We ran vdW-DF2 on ε-iron monosilicide and found that its site-resolved spin magnetic moment of Fe is 0.00 μ_B.
When hcp Co (P63/mmc) is calculated with r²SCAN, the net spin moment is 1.74 Bohr magnetons per atom. In experiments on it, the saturation moment per atom is 1.74 μB (hcp, bulk).
When alpha-LiAlSi2O6 is calculated with AM05, the mean atomic volume is 9.9 Å³/atom. In experiments on LiAlSi2O6 (C2/c), the volume is 9.74 Å³/atom (diffraction).
When BaCuB2O5 (C2) is calculated with PBE+D3, the site-resolved spin magnetic moment of Cu is 0.60 μ_B.
We ran optB86b-vdW on HgCdSBr (Cmmm, orthorhombic) and found that its heat of formation is -0.27 eV atom⁻¹.
We ran AM05 on L21 Mn2VAl and found that its mean atomic volume is 11.8 Å³/atom.
We ran r²SCAN on cerium tritelluride (CeTe3) (Cmcm, orthorhombic) and found that its mean atomic volume is 32.5 Å³/atom. Experiment gives CeTe3 (Ama2) a volume of 31.13 Å³/atom (diffraction).
When defect chalcopyrite mercury thiogallate (I-4, tetragonal) (with r2SCAN cell and atomic positions) is calculated with QSGW with the vertex, the calculated E_g (direct) is 3.12 eV. As measured, it has a smallest direct gap of 2.84 eV (thiogallate, 300 K, optical).
We ran PBE on praseodymium lutetium selenide (PrLuSe3) (Cmcm, orthorhombic) and found that its lattice parameter a is 4.048 Å, its unit-cell parameter b is 13.160 Å and its c-axis lattice parameter is 10.000 Å. Experiment gives it a = 4.005, b = 12.996, c = 9.865 Å (193 K, diffraction, on the paper's own axes).
We ran PBEsol on monoclinic tungsten dioxide (P2_1/c, monoclinic) and found that its mean atomic volume is 11.0 Å³/atom. In the lab, WO2 (P21/c) shows a volume of 11.09 Å³/atom (diffraction).
We ran HSEsol on Ba(N3)2 (P21/m) (remark: of the electrons alone, at long wavelengths) and found that its n is 1.72 and its n_max − n_min is 0.318.
When RuO2 (Pa-3) is calculated with B3LYP, the calculated E_g (direct) is 1.57 eV.